- Cu2UAs2 [P-3m1], As-site P (P_As), 1 in 18: PET-OMat-S (machine-learned potential) substitution energy -0.48 eV
- Ba5Ta4O15 [P-3m1]: DFT-HSE06 calculated maximum bandgap in the neighbourhood of the Fermi energy 4.551 eV, calculated highest occupied to lowest unoccupied eigenvalue gap 4.551 eV; vs measured: band gap = 4.06 eV (undoped)
- Hf2TiIrO8, (010) film, about 10 Å thick ({110} on the underlying tetragonal axes), with Se for the outermost O: DFT-PBEsol (remark: doubtful) density of states within about 0.2 eV of the Fermi energy 0.241 states/eV per atom
- Al2In3N2P3 [R3m]: DFT-PBEsol formation energy from the elements -0.24 eV/atom
- WTaSe3Te [Imm2]: DFT-HSE06 density of states within about 0.4 eV of the Fermi energy 0.350 states/eV per atom
- Co3Ru2, (001) surface slab, about 13 Å thick ({110} on the underlying cubic axes): DFT-HSE06 density of states within about 0.2 eV of the Fermi energy 0.430 states/eV per atom, spin polarisation of the electronic states near the Fermi level -22.32 %, highest spin magnetic moment among all atomic sites 2.237 Bohr magnetons
- Zn2Mg2Te3Se [Pm]: PET-OMat-S+D3(BJ) (machine-learned potential) GH 15.93 GPa, Young's modulus E in the Hill approximation 42.73 GPa, highest Γ-point phonon frequency of the simulation cell 297.1 cm-1, E_mix (ref. MgZnTe2 and MgZnSe2, both Pm) 4.477 meV/atom, Hill-averaged Poisson ratio 0.342, longitudinal wave velocity of the polycrystalline aggregate 3.792 km/s
- AlZnFe2 [I4/mmm]: DFT-PBEsol density of states within about 0.4 eV of the Fermi energy 0.757 states/eV per atom, spin polarisation of the electronic states near the Fermi level -58.12 %, highest spin magnetic moment among all atomic sites 2.097 Bohr magnetons
- Co2Si (dicobalt silicide) [Pnma]: SevenNet-l3i5 (machine-learned potential) volume per atom 10.7 Å³ per atom; vs measured: volume = 10.89 Å³/atom (diffraction)
- PtNi3Ta4Si4 [P-43m]: SCAN (remark: doubtful: it includes the strain energy of another functional's geometry) E_mix (ref. TaPtSi and TaNiSi, both F-43m) -6.365 meV/atom
- CaPt2GeSi [P4/nmm]: PET-OMAD-S (machine-learned potential) (remark: without LO-TO splitting) highest phonon wavenumber at q = 0 (without LO–TO splitting) 382 cm-1
- Mn3AlB4 [Pmmm], neutral Al-on-B antisite (3-fold site), 32-atom cell, from the pure elements: DFT-r2SCAN (remark: doubtful: the cell may not be fully relaxed) formation energy 4.42 eV
- W3Ta4 [R-3m], Ta-site Hf (Hf_Ta) (next to 4 Ta and 4 W), 1 in 16: DFT-r2SCAN lattice constant a 4.583 Å, cell parameter along the c axis 19.65 Å, ⟨dNN⟩ (dopant site, 8-fold coordination) 2.844 Å, relative change in volume per atom 0.624 %
- (100) MnCaF6 surface [C2/m], 11.7 Å film: DFT-r2SCAN EA 5.98 eV
- GaIn4P4As [I-4m2]: DFT-r2SCAN lattice constant a 4.134 Å, cell parameter along the c axis 29.38 Å
- GeTe (germanium monotelluride), neutral antisite Ge on the Te sublattice (Ge_Te) in a sheet, 32-atom cell, Te-rich: DFT-r2SCAN formation energy 1.55 eV